Simulation summary

According to DFT (PBEsol), an ultrathin sheet of WNbS4 (under an in-plane biaxial strain of +4%) has a DOS within ~0.2 eV of EF of 0.391 states/eV per atom, an elastic strain energy of 44.74 meV per atom and an avg. in-plane σ2D (tension > 0) of 5.625 N/m.

According to SevenNet-0 (machine-learned potential), SnSi3C2Ge2 [Pm] (-0.8% biaxial strain in the (010) plane) has an atomic volume of 16.4 Å^3/atom.

According to DFT (PBE), MoWO5 [C2/m] (C2/m ordering, 86% unlike pairs) has a net magnetization of 0.13 μ_B/atom.

At the PW91 level, A-type yttria [P-3m1] shows an atomic volume of 13.8 Å^3/atom. As measured, Y2O3 (Ia-3) has a volume of 14.87 Å³/atom (diffraction).

According to PBE+D4, AgNaH2O2 [Pm] has a DOS within ~0.2 eV of EF of 0.039 states/eV per atom.

At the DFT (PBEsol) level, tetragonal SRO [I4/mcm] (+1.5% (001) biaxial strain) shows an out-of-plane strain normal to (001) of -1.340 %.

According to DFT (PBE), YGaN2 [Cm] has a theoretical Eg^dir of 1.926 eV.

At the DFT-LDA level, Zn3Mg2O5 [R3m] shows a theoretical Eg^dir of 1.333 eV. Experimentally, Zn0.6Mg0.4O (alloy, wurtzite, P63mc) has an optical gap of 4.35 eV (film, 298 K, direct-gap plot, excitonic edge, barrier layer, optical transmittance).

At the r2SCAN meta-GGA level, AlRuLa2O6 [P4/mmm] shows a DOS within ~0.2 eV of EF of 0.166 states/eV per atom and a near-EF spin polarization of -87.39 %.

According to WC, FeLiF4 [Cmmm] (remark: not the ground state) has a formation energy per atom of -2.36 eV per atom.

At the r²SCAN+D3(BJ) level, MoSeTe [P-6m2] shows a formation energy per atom of -0.50 eV per atom.

At the r²SCAN+D3(BJ) level, CuNa4O3 [Cc] shows a net magnetization of 0.12 μ_B/atom.

According to DFT (PBEsol), W2Ni [Fm-3m] has an atomic volume of 15.5 Å^3/atom.

At the MACE-MPA-0 (machine-learned potential) level, Ga2Co3Mn3N2 [Pmmm] shows an atomic volume of 10.9 Å^3/atom.

According to DFT (PBE), LaScAl2O6 [P4/nbm] (remark: doubtful: it includes the strain energy of another functional's geometry) has a formation energy per atom of -3.11 eV per atom.

At the HSE06@PBE level, an ultrathin sheet of GaInSe2 (under an in-plane biaxial strain of +1%) shows an ionization potential (IP) of 6.21 eV.

According to DFT (PBEsol), VTi3Hf2N6 [Cm] has a unit-cell edge length a of 13.30 Å, a b of 3.047 Å, a unit-cell edge length c of 6.077 Å, a D_calc of 8.812 g cm⁻³, an average nearest-neighbor distance of 2.085 Å and an angle between the a and c axes of the conventional cell of 103.4 degrees.

According to PET-MAD-S 1.6 (machine-learned potential), InGa2Bi3 [P3m1] has an elastic stiffness constant C44 of 19.16 GPa, a Poisson's ratio (Hill) of 0.263, a longitudinal wave velocity of the polycrystalline aggregate of 3.087 km s⁻¹, a shear sound speed (polycrystalline) of 1.751 km s⁻¹ and an elastic-constant Debye temperature TD of 178.6 K.

At the MACE-MPA-0 (machine-learned potential) level, Cu2TaYSi4 [P4mm] shows a Hill-averaged shear modulus GH of 68.88 GPa, an E_VRH of 175.2 GPa, an elastic stiffness constant C11 of 184.2 GPa, an elastic stiffness constant C12 of 92.39 GPa, an elastic stiffness constant C13 of 99.26 GPa and an elastic stiffness constant C33 of 203.8 GPa.

According to DFT (PBEsol), ZnCdMg2O4 [P4mm] (uniaxially strained by +0.8% along [110]) has a unit-cell edge length a of 3.116 Å, a unit-cell edge length c of 8.756 Å, a D_calc of 5.674 g cm⁻³, an average nearest-neighbor distance of 2.091 Å, a shortest O nearest-neighbour distance of 2.030 Å and a longest O–neighbour distance in the first coordination sphere of 2.384 Å.

At the DFT (PBEsol) level, GaNaS2 [I-42d] shows an atomic volume of 22.4 Å^3/atom.

At the r2SCAN meta-GGA level, Ti3Hf2N5 [C2/m] (-1% (001) biaxial strain) shows an atomic volume of 10.3 Å^3/atom.

At the r²SCAN+SOC level, ZrHf [P-6m2] (at p = 3 GPa) shows a DOS within ~0.2 eV of EF of 0.744 states/eV per atom and an avg. Fermi velocity vF of 3.569 10⁵ m/s.

According to DFT-LDA, magnesium metatitanate (MgTiO3) [P4mm] has a theoretical Eg^dir of 3.076 eV. Experiment gives MgTiO3 (geikielite, R-3) a band gap of 3.7 eV.

At the LDA (VWN) level, cobalt monosulfide (CoS) [P4/nmm] (using the FeS cell parameters) shows a DOS within ~0.2 eV of EF of 1.051 states/eV per atom, an avg. Fermi velocity vF of 2.478 10⁵ m/s, a near-EF spin polarization of 18.16 % and a largest local spin magnetic moment μ_spin of 0.216 μ_B.

According to optB86b-vdW, Bi3SbS6 [R-3m] has an atomic volume of 25.6 Å^3/atom.

According to PET-OMat-S+D3(BJ) (machine-learned potential), Sc6InAlN8 [Pmmm] (+1.5% uniaxial strain along [100]) has an atomic volume of 11.2 Å^3/atom.

At the rigid-ion Morse (force field) level, ZnMg2O3 [P-3m1] (uniaxially strained by -2% along [0001]) shows an atomic volume of 9.3 Å^3/atom.

According to HSEsol, Cu2HgSnS4 [Pmn21] has a theoretical band-gap energy of 0.57 eV. In the lab, Cu2HgSnS4 (I-42m) shows a band gap of 0.9 eV (powder, diffuse reflectance).

According to rSCAN, rock-salt zirconium monocarbide [Fm-3m] has a DOS within ~0.2 eV of EF of 0.136 states/eV per atom.

According to DFT (PBEsol), NiCoMn2 [Pmmm] has a net magnetization of 0.00 μ_B/atom.

At the DFT (PBEsol) level, NiPt2ZrSi4 [Pm] (uniaxially strained by +2.4% along [001]) shows a longest Zr–neighbour distance in the first coordination sphere of 2.955 Å and an average transverse strain of -0.960 %.